1. NiAgCu2 (I-4m2, #119), uniaxial strain ∥ [110]: +2.4%: DFT-LDA mean density of states in a window of roughly ±0.2 eV centred on E_F 0.449 states/eV per atom, average electron speed at the Fermi level 5.910 10⁵ m/s, strain energy per atom 2.941 meV per atom, uniaxial tensile stress (negative in compression) 3.144 GPa
2. KGeAsCl2 (P-6m2, #187): LAK mean density of states in a window of roughly ±0.2 eV centred on E_F 1.055 states/eV per atom
3. orthorhombic platinum silicide: rSCAN mean density of states in a window of roughly ±0.2 eV centred on E_F 0.231 states/eV per atom
4. GdNi (Cmcm, #63), uniaxial strain ∥ [001]: -3.6%: DFT (PBE) mean density of states in a window of roughly ±0.2 eV centred on E_F 0.801 states/eV per atom, average electron speed at the Fermi level 3.639 10⁵ m/s, spin polarization ratio near the Fermi energy 2.34 %, max. atomic spin moment m_s 6.852 μB, strain energy per atom 3.332 meV per atom, uniaxial tensile stress (negative in compression) -1.215 GPa
5. NaCl-type hafnium monocarbide: PW91 mean density of states in a window of roughly ±0.2 eV centred on E_F 0.141 states/eV per atom, Voigt–Reuss–Hill shear modulus 184.0 GPa, VRH Young's modulus 440.8 GPa, elastic stiffness constant C11 515.3 GPa, elastic stiffness constant C12 107.3 GPa, elastic stiffness constant C44 171.7 GPa [experimental value: shear modulus 193 GPa (B1 NaCl), Young's modulus 460 GPa, C11 500 GPa (B1 NaCl, 298 K), C12 114 GPa (B1 NaCl, 298 K), C44 180 GPa]
6. Hf2Ti3N5 (C2/m, #12), uniaxial ε_[001] = +2.25%, ε_⊥ = 0: r2SCAN meta-GGA mean density of states in a window of roughly ±0.2 eV centred on E_F 0.387 states/eV per atom, strain energy per atom 7.176 meV per atom, uniaxial tensile stress (negative in compression) 10.00 GPa
7. Pt2Ni2SiGe3 (Pm, #6): DFT (PBE) mean density of states in a window of roughly ±0.2 eV centred on E_F 0.308 states/eV per atom
8. TaS2, sheet, +2% biaxial strain in its plane: DFT (PBEsol) mean density of states in a window of roughly ±0.2 eV centred on E_F 0.762 states/eV per atom, strain energy per atom 12.27 meV per atom, average in-plane stress σ_2D (+ tensile, − compressive) 3.096 N/m
9. NbWMoS6 (Cm, #8), ε_biax = +1% in the (100) plane: optB86b-vdW mean density of states in a window of roughly ±0.2 eV centred on E_F 0.335 states/eV per atom
10. NbMoS3Se (P3m1, #156), at a pressure of 1.5 GPa: PBE+D3(BJ) mean density of states in a window of roughly ±0.2 eV centred on E_F 0.463 states/eV per atom
11. Cr2Si (P-3m1, #164), ε_biax = -2.4% in the (11-20) plane: DFT (PBEsol) (remark: doubtful) mean density of states in a window of roughly ±0.2 eV centred on E_F 0.944 states/eV per atom, spin polarization ratio near the Fermi energy -21.50 %, max. atomic spin moment m_s 1.085 μB
12. PbCdTe2 (P-6m2): PBE+D3(BJ) mean density of states in a window of roughly ±0.2 eV centred on E_F 0.043 states/eV per atom
13. WPtPd2Si4 (Pm): DFT (PBE) mean density of states in a window of roughly ±0.2 eV centred on E_F 0.423 states/eV per atom
14. A15 Nb3Sb: r2SCAN meta-GGA (remark: doubtful) mean density of states in a window of roughly ±0.2 eV centred on E_F 0.414 states/eV per atom
15. TaNb3C2N2 (Pmm2, #25), ε_biax = -0.75% in the (100) plane: DFT (PBE) (remark: doubtful: the k-mesh, or the interpolation on it, may be too coarse) mean density of states in a window of roughly ±0.2 eV centred on E_F 0.453 states/eV per atom
16. A15 Ta3Au (Pm-3n), +1.5% biaxial strain in the (001) plane: DFT (PBEsol) mean density of states in a window of roughly ±0.2 eV centred on E_F 1.410 states/eV per atom, strain energy per atom 11.03 meV per atom, average in-plane stress (σ_xx + σ_yy)/2 (tensile > 0) 6.668 GPa
17. CuNiSeTe (R3m, #160), at a pressure of 8 GPa: r2SCAN meta-GGA mean density of states in a window of roughly ±0.2 eV centred on E_F 0.528 states/eV per atom, average electron speed at the Fermi level 5.816 10⁵ m/s
18. PdIn (Pm-3m): DFT (PBE) mean density of states in a window of roughly ±0.2 eV centred on E_F 0.387 states/eV per atom, average electron speed at the Fermi level 9.595 10⁵ m/s
19. PbGa2Te4, 2D sheet: LDA (VWN)+SOC mean density of states in a window of roughly ±0.2 eV centred on E_F 0.274 states/eV per atom
20. VTiSi2 (Cmmm), +3% uniaxial strain along [001], other dimensions held: DFT-LDA mean density of states in a window of roughly ±0.2 eV centred on E_F 0.665 states/eV per atom, average electron speed at the Fermi level 3.172 10⁵ m/s, strain energy per atom 9.442 meV per atom, uniaxial tensile stress (negative in compression) 7.868 GPa
21. Pt2Al3 (P-3m1): rVV10 mean density of states in a window of roughly ±0.2 eV centred on E_F 0.179 states/eV per atom
22. KNaTa2Se6 (P4/mmm, #123): r2SCAN meta-GGA (remark: doubtful) mean density of states in a window of roughly ±0.2 eV centred on E_F 0.333 states/eV per atom
23. In2BSb3 (P-3m1, #164): DFT (PBEsol) mean density of states in a window of roughly ±0.2 eV centred on E_F 0.446 states/eV per atom
24. VMoS2Se2 (P-6m2, #187): DFT (PBE) mean density of states in a window of roughly ±0.2 eV centred on E_F 0.230 states/eV per atom, spin polarization ratio near the Fermi energy -7.64 %, max. atomic spin moment m_s 0.769 μB